Computed values

* RbMgBiCl6 [P312], at 3 GPa: r²SCAN0 calculated minimum direct band gap 5.949 eV, median optical transition energy E_med 11.16 eV
* Ba2In2O5 [C2/m]: r2SCAN median optical transition energy E_med 8.282 eV
* CsNa2Bi [Fm-3m]: PBEsol+D3 (remark: doubtful: the gap is so narrow that the bands may be crossed or inverted) calculated minimum direct band gap 0.142 eV
* NiPd5C2 [C2]: r²SCAN+rVV10 density of states N(E) averaged over approximately EF ± 0.2 eV 0.420 states/eV per atom
* In4Ga2N3As3 [P-4m2]: r2SCAN elastic constant C33 125.4 GPa, elastic constant C44 41.12 GPa, Poisson's ratio (Hill) 0.336, hardness (Vickers, empirical estimate) 5.137 GPa, polycrystalline P-wave velocity 4.754 km s⁻¹, transverse wave speed cT in a polycrystalline solid 2.364 km s⁻¹
* Ga2CuAgO4 [P-6m2]: HSE06 calculated minimum direct band gap 3.083 eV, VRH shear modulus G 53.84 GPa, Young's modulus (Voigt–Reuss–Hill average) 145.4 GPa, elastic constant C11 251.6 GPa, elastic constant C12 91.57 GPa, elastic constant C13 87.34 GPa
* HgIn4As4Se [R3m]: PBEsol volume per atom 28 Å3/atom
* FeRh2Al [P4/mmm], on the lattice of FeRh2In: r²SCAN+rVV10 net magnetic moment μ 1.1 μB per atom
* Mg3S2Te [Immm]: PBEsol ΔHf -1.2 eV/atom
* YSc4GaN6 [P3m1]: rMS-RPBEl (remark: doubtful: it includes the strain energy of another functional's geometry) ΔHf -1.4 eV/atom
* MgSc2N [P63/mmc]: MACE-MPA-0 (machine-learned potential) VRH shear modulus G 27.35 GPa, Young's modulus (Voigt–Reuss–Hill average) 71.86 GPa, elastic constant C11 146.2 GPa, elastic constant C12 54.31 GPa, elastic constant C13 17.98 GPa, elastic constant C33 117.4 GPa
* NbRhAu [I4mm]: HSE06 calculated band gap 0.0 eV
* ordered K2MgSn0.5Si0.5 [Amm2]: HSE06 ΔHf -0.1 eV/atom
* Hf3ZrO8 [I-42m], -2% biaxial strain in the (001) plane: LDA average electron effective mass 0.96 mₑ
* L12-ordered CoPt3: PBEsol density of states N(E) averaged over approximately EF ± 0.2 eV 1.334 states/eV per atom, average band velocity magnitude at EF 3.169 10⁵ m/s, spin polarization near the Fermi level -44.37 %, VRH shear modulus G 105.2 GPa, Young's modulus (Voigt–Reuss–Hill average) 278.9 GPa, elastic constant C11 367.4 GPa; vs measured: C11 = 297 GPa (L12 ordered (Cu3Au type), single crystal, 300 K, inelastic neutron scattering)
* ordered In0.1Ga0.1Al0.8As0.4P0.6 [Pm]: B1WC E_onset (α = 10 μm⁻¹) 3.694 eV, reflectivity R(λ = 589 nm) 24.84 %, refractive index at a wavelength of 589 nm 2.987, optical extinction coefficient at a wavelength of 589 nm 0.000, refractive index at a wavelength of 193 nm 2.057, optical extinction coefficient at a wavelength of 193 nm 3.112
* Cu2CdZrTe4 [Aem2]: HSE06 frequency of the lowest Γ-point optical mode (negative values denote imaginary frequencies) 26.38 cm-1
* CuGaF4 [P-43m], under 4 GPa pressure: r2SCAN density of states N(E) averaged over approximately EF ± 0.2 eV 1.234 states/eV per atom
* In5AlP4Sb2 [Pmm2]: LAK (remark: doubtful: it includes the strain energy of another functional's geometry) ΔHf -0.4 eV/atom
* CuAuLi8 [I41/a]: r²SCAN+SOC volume per atom 16 Å3/atom
* ordered K0.5Na0.5CuC2 [P4/mmm]: SevenNet-0 (machine-learned potential) volume per atom 21 Å3/atom
* hexagonal ZrO, under 10 GPa pressure: r2SCAN density of states N(E) averaged over approximately EF ± 0.2 eV 0.026 states/eV per atom
* TiMo3Se7Te [P3m1]: GFN1-xTB (tight binding) (remark: doubtful: it relaxed to a cell whose proportions differ from the given one's by over 8%) density of states N(E) averaged over approximately EF ± 0.4 eV 0.405 states/eV per atom
* Mn2Pd4InBi [R-3m]: PBEsol compression modulus 134 GPa